{"formula": "cubic ZnMnIn2F6", "sg": "Fm-3m", "case": "-3% [110] uniaxial strain", "xc": "HSEsol", "computed E_gap [eV]": 3.55}
{"formula": "rhombohedral ThNF", "sg": "R-3m", "experiment": "band gap = 3.0 eV (approximate experimental value)", "xc": "HSE", "computed E_gap [eV]": 3.27}
{"formula": "trigonal WGaInO6", "sg": "P-31c", "xc": "WC", "computed E_gap [eV]": 2.59}
{"formula": "Cu4PdSn", "sg": "C2", "xc": "r²SCAN", "computed E_gap [eV]": 0.00}
{"formula": "rhombohedral ordered Hf0.75Ti0.25Fe2", "sg": "R3m", "case": "(10-10) biaxial strain, ε = +0.75%", "xc": "PBEsol+DMFT", "computed E_gap [eV]": 0.00}
{"formula": "hexagonal NiSe2", "sg": "P63mc", "xc": "r²SCAN+D3(BJ)", "computed E_gap [eV]": 0.00}
{"formula": "triclinic C12H12Br2Cl2CuN2", "sg": "P-1", "xc": "N12-SX", "computed E_gap [eV]": 2.97}
{"formula": "monoclinic Mo2Ta4ZrHfC6", "sg": "Pm", "case": "+1.5% (010) biaxial strain, out-of-plane dimension fixed", "xc": "HSE", "computed E_gap [eV]": 0.00}
{"formula": "monoclinic WPO5", "sg": "C2/c", "xc": "HSE", "computed E_gap [eV]": 0.00}
{"formula": "orthorhombic Ge2H6O2Te", "sg": "Cmcm", "xc": "HSE06+D3", "computed E_gap [eV]": 3.57}
{"formula": "C6F8O4", "sg": "P-1", "case": "-3% uniaxial strain along [100]", "xc": "B3PW91", "computed E_gap [eV]": 4.66}
{"formula": "ordered NaBr0.5I0.5", "case": "atomically thin sheet", "xc": "PBEsol+D3(BJ)+U", "computed E_gap [eV]": 4.14}
{"formula": "monoclinic InAl3Ga4As6P2", "sg": "Cm", "xc": "HSE12", "computed E_gap [eV]": 2.05}
{"formula": "SrMgAg2Au3", "sg": "C2", "xc": "HSE", "computed E_gap [eV]": 0.00}
{"formula": "TlAgMnSnBr6", "sg": "R3", "xc": "r²SCAN", "computed E_gap [eV]": 2.44}
{"formula": "Ca2RhO4", "sg": "I4/mmm", "xc": "WC", "computed E_gap [eV]": 0.00}